First-principles data

rutile SnO2 in P42/mnm (-0.75% biaxial strain in the (100) plane) was studied in HSE06 hybrid DFT, where its calculated direct gap E<sub>g</sub>,dir equals 3.021 eV, its E<sub>strain</sub> equals 1.283 meV/atom and its mean in-plane normal stress in the tension-positive convention equals -2.288 GPa. In experiments on unstrained SnO2 (P42/mnm), the band gap is 3.6 eV (bulk).
In3AlP3As in Amm2 was studied in r2SCAN meta-GGA, where its volume per atom equals 25 Å³ per atom.
Ta2WMoP4 in P-6m2, no. 187 was studied in SevenNet-l3i5 (machine-learned potential), where its frequency of the lowest Γ-point optical mode (negative values denote imaginary frequencies) equals 87.09 cm⁻¹.
fergusonite LaNbO4 in C2/c (+2% biaxial strain in the (010) plane, other dimensions held) was studied in r2SCAN meta-GGA, where its calculated band gap equals 4.3 eV. Measurements on unstrained LaNbO4 (monoclinic fergusonite, C2/c) find a band gap of 4.35 eV (powder, UV-vis diffuse reflectance).
Within GFN1-xTB (tight binding), TiSi<sub>3</sub>C<sub>4</sub> in P3m1, no. 156 (+2.4% uniaxial strain along [0001]) is found to have a volume per atom of 11 Å³ per atom.
Within r2SCAN meta-GGA, lead tin sulfide (Pb<sub>3</sub>Sn<sub>2</sub>S<sub>5</sub>) in R-3m, no. 166 is found to have a volume per atom of 26 Å³ per atom.
Be2Zn2TeSe3 in Pm (-1% biaxial strain in the (100) plane) was studied in PET-MAD-S 1.6 (machine-learned potential), where its volume per atom equals 21 Å³ per atom.
Ba<sub>3</sub>HfTiSnO<sub>9</sub> in P3m1, no. 156 was studied in HSE06+BSE, where its E<sub>b</sub> (lowest direct exciton) equals 1.011 eV, its first bright exciton energy E<sub>X</sub> equals 3.990 eV and its n(589 nm) with excitonic effects equals 2.181.